{"compound": "BaPd2GeP", "space_group": "P4/nmm", "method": "r2SCAN", "V/N [Å^3/atom]": 21.7}
{"compound": "VSeI", "space_group": "P-3m1", "method": "r2SCAN+rVV10", "V/N [Å^3/atom]": 26.8}
{"compound": "orthorhombic MnRh2", "space_group": "Pnma", "method": "r2SCAN", "V/N [Å^3/atom]": 13.7}
{"compound": "LaAgPb", "space_group": "F-43m", "method": "PBE", "V/N [Å^3/atom]": 29.8}
{"compound": "cubic MgPdH6", "space_group": "Fm-3m", "method": "r2SCAN", "V/N [Å^3/atom]": 10.9}
{"compound": "orthorhombic ZnFe5O8", "space_group": "Pmma", "method": "r2SCAN+U", "V/N [Å^3/atom]": 10.9}
{"compound": "monoclinic KMnCrS4", "space_group": "P21/m", "method": "PBE", "V/N [Å^3/atom]": 22.3}
{"compound": "CdMn2Cl6", "space_group": "P-31m", "method": "r2SCAN+rVV10", "V/N [Å^3/atom]": 23.3}
{"compound": "tetragonal Mg2In5Ga", "space_group": "P4/mmm", "method": "PBE", "V/N [Å^3/atom]": 24.5}
{"compound": "hexagonal Zr6Os7Si5", "space_group": "P-62m", "method": "PBE", "V/N [Å^3/atom]": 16.4}
{"compound": "orthorhombic LiSc2NbO6", "space_group": "Pmn21", "method": "r2SCAN", "V/N [Å^3/atom]": 11.6}
{"compound": "tetragonal Dy2Pd2Pb", "space_group": "P4/mbm", "method": "PBE", "V/N [Å^3/atom]": 22.8, "expt.": "volume = 21.96 Å³/atom (diffraction)"}
{"compound": "SmHg", "space_group": "Pm-3m", "method": "PBE", "V/N [Å^3/atom]": 27.3}
{"compound": "tetragonal Hf4CoP", "space_group": "P4/nbm", "method": "r2SCAN", "V/N [Å^3/atom]": 17.9}
{"compound": "FeF3", "space_group": "P63/mmc", "method": "r2SCAN+U", "V/N [Å^3/atom]": 14.4, "expt.": "FeF3 (R-3c): volume = 12.98 Å³/atom (diffraction)"}
{"compound": "orthorhombic CsEuI3", "space_group": "Pnma", "method": "r2SCAN+rVV10", "V/N [Å^3/atom]": 47.4}
{"compound": "BaPdP", "space_group": "P63/mmc", "method": "r2SCAN", "V/N [Å^3/atom]": 24.4}
{"compound": "trigonal TlCo2RuO6", "space_group": "P312", "method": "r2SCAN", "V/N [Å^3/atom]": 14.1}
{"compound": "rhombohedral Cs2HgMnCl6", "space_group": "R-3m", "method": "r2SCAN", "V/N [Å^3/atom]": 29.3}
{"compound": "CsZr2XeS4", "space_group": "P2/m", "method": "r2SCAN", "V/N [Å^3/atom]": 26.9}
{"compound": "monoclinic Ba6Co6O17", "space_group": "Cm", "method": "r2SCAN+U", "V/N [Å^3/atom]": 13.9}
{"compound": "hexagonal CsK2Cd3P3", "space_group": "P-62m", "method": "r2SCAN", "V/N [Å^3/atom]": 30.0}
{"compound": "rhombohedral Ta5C4S", "space_group": "R-3m", "method": "r2SCAN+rVV10", "V/N [Å^3/atom]": 12.6}
{"compound": "cubic Ra2RuBr6", "space_group": "Fm-3m", "method": "r2SCAN+rVV10", "V/N [Å^3/atom]": 29.5}